First-principles data

1. Ni2Au3Al3 (P4mm), (110) surface, 9.2 Å film: PBEsol surface energy 1.05 J m⁻²
2. NaTl (Pm-3m): vdW-DF2 DOS near E_F (about ±0.2 eV) 0.546 states/eV per atom, Fermi velocity averaged over the Fermi surface 9.336 10⁵ m/s
3. Cr2MoO9 (Cmmm): PBEsol (remark: doubtful) DOS near E_F (about ±0.4 eV) 0.339 states/eV per atom
4. VOCl, S_Cl defect in a sheet, 25% S: r2SCAN (remark: doubtful) workfunction 5.62 eV
5. VMo3N4 (P-3m1), F_N defect (next to 6 Mo), under -1% of biaxial strain in the (0001) plane, 6.25% F: PBEsol lattice parameter a 2.787 Å, c-axis lattice parameter 11.27 Å, ⟨d_NN⟩ (dopant site, 6-fold coordination) 2.302 Å, ΔV_atom/V_atom 1.231 %
6. c-BN(110) slab, 5.1 Å film: PBE0@PBE computed minimum direct band gap 5.559 eV; vs experiment: BN (hexagonal (layered), P63/mmc): smallest direct gap = 6.42 eV (film, 300 K, photocurrent excitation spectroscopy)
7. ZrTe2 (P-3m1), under +1.5% of biaxial strain in the (0001) plane: PBE DOS near E_F (about ±0.4 eV) 0.330 states/eV per atom
8. TaSnSe4 (P-3m1): revPBE DOS near E_F (about ±0.4 eV) 0.309 states/eV per atom
9. L12 YIn3, V_In× defect, 32-atom cell: PBEsol mean radial displacement of the defect's first coordination shell (positive outward) -0.050 Å, largest atomic shift in the host crystal 0.096 Å
10. SiGe (Cm), B substituting for Si (site 2 of 6), 1 in 18: PBE (remark: doubtful: it includes the strain energy of another functional's geometry) substitution energy 0.70 eV
11. ordered W0.5Mo0.5Se2 (Pmma), sheet, 4 layers: optB88-vdW electron band mass 0.71 mₑ
12. ordered Ga0.75Al0.25P (Amm2), V_P× defect (next to 1 Al and 3 Ga), 32-atom cell, from the pure elements: r2SCAN (remark: doubtful: it includes the strain energy of another functional's geometry) formation energy E_f 4.17 eV
13. ordered In0.5Ga0.5Se (P-3m1), Cd_Ga defect, under -1.2% of biaxial strain in the (0001) plane, 1 in 8: HSE06 (remark: doubtful) computed largest energy gap near the Fermi level 1.194 eV, total spin moment m_s of the cell 0.500 Bohr magnetons, maximum spin magnetic moment on a single atom 0.069 Bohr magnetons
14. GaP, (110) film, about 8 Å thick: HSE06 computed minimum direct band gap 2.533 eV
15. ordered Hf0.25Zr0.75N (P-6m2), C_N defect (next to 3 Hf and 3 Zr), 1 in 16: r2SCAN lattice parameter a 3.179 Å, c-axis lattice parameter 10.96 Å, ⟨d_NN⟩ (dopant site, 6-fold coordination) 2.277 Å, ΔV_atom/V_atom 0.498 %
16. BiSbSTe2, sheet: PBE ΔE_f -0.23 eV atom⁻¹
17. cubic ZnIn2S4: PBE+D3(BJ) electron band mass 0.12 mₑ
18. CsAg3S2 (C2/m): PET-OMAD-S+D3(BJ) (machine-learned potential) mean atomic volume 21.6 A^3/atom; vs experiment: volume = 24.09 Å³/atom (diffraction)
19. Cd3Zn3SSe5 (P3m1), S_Se× defect (site 2 of 5), 36-atom cell, from the pure elements: PBEsol formation energy E_f -0.26 eV
20. ZrSb (P213): PBEsol ΔE_f -0.80 eV atom⁻¹
21. Mn2AlB2 MAB phase(100) slab, 10.1 Å film: PBEsol ⟨d_NN⟩ 1.995 Å, vertical distance between the film's topmost and bottommost nuclei 8.723 Å, min. internuclear distance 1.738 Å
22. GaAl3O6 (R3), neutral O vacancy (site 2 of 2), 40-atom cell, from the pure elements: SevenNet-l3i5 (machine-learned potential) formation energy E_f 6.97 eV
23. TiMo (Cmmm): PBE mean atomic volume 15.9 A^3/atom
24. BiTeI (P3m1), sheet, 2 layers: PBE+D3(BJ) cleavage energy E_cl 0.33 J m⁻²